{"formula": "orthorhombic LaCo5Ge3", "sg": "Cmcm", "case": "compare: mixture", "xc": "PBEsol", "PBEsol equilibrium volume [Å³/atom]": 14.34, "E_form at the PBEsol level [eV atom⁻¹]": -0.378, "maximum local magnetic moment (PBEsol) [μ_B]": 0.73}
{"formula": "orthorhombic Y3Ni4Zn2", "sg": "Amm2", "case": "compare: mixture", "xc": "PBEsol", "PBEsol equilibrium volume [Å³/atom]": 16.63, "E_form at the PBEsol level [eV atom⁻¹]": -0.411}
{"formula": "rhombohedral Ni4Sb3Te5", "sg": "R3", "case": "compare: mixture", "xc": "PBEsol", "PBEsol equilibrium volume [Å³/atom]": 20.55, "E_form at the PBEsol level [eV atom⁻¹]": -0.247}
{"formula": "α-trizinc bis(orthophosphate)", "case": "compare: elements", "experiment": "volume = 12.80 Å³/atom (diffraction); Zn3(PO4)2 (phase not stated): formation enthalpy = -2899.5 kJ/mol (298 K)", "xc": "PBEsol", "PBEsol equilibrium volume [Å³/atom]": 13.06, "E_form at the PBEsol level [eV atom⁻¹]": -1.987}
{"formula": "cubic Li2NiGa", "sg": "F-43m", "case": "compare: mixture", "xc": "PBEsol", "PBEsol equilibrium volume [Å³/atom]": 12.19, "E_form at the PBEsol level [eV atom⁻¹]": -0.279}
{"formula": "monoclinic BaBi2", "sg": "P21/m", "case": "compare: mixture", "xc": "PBEsol", "PBEsol equilibrium volume [Å³/atom]": 35.89, "E_form at the PBEsol level [eV atom⁻¹]": -0.700}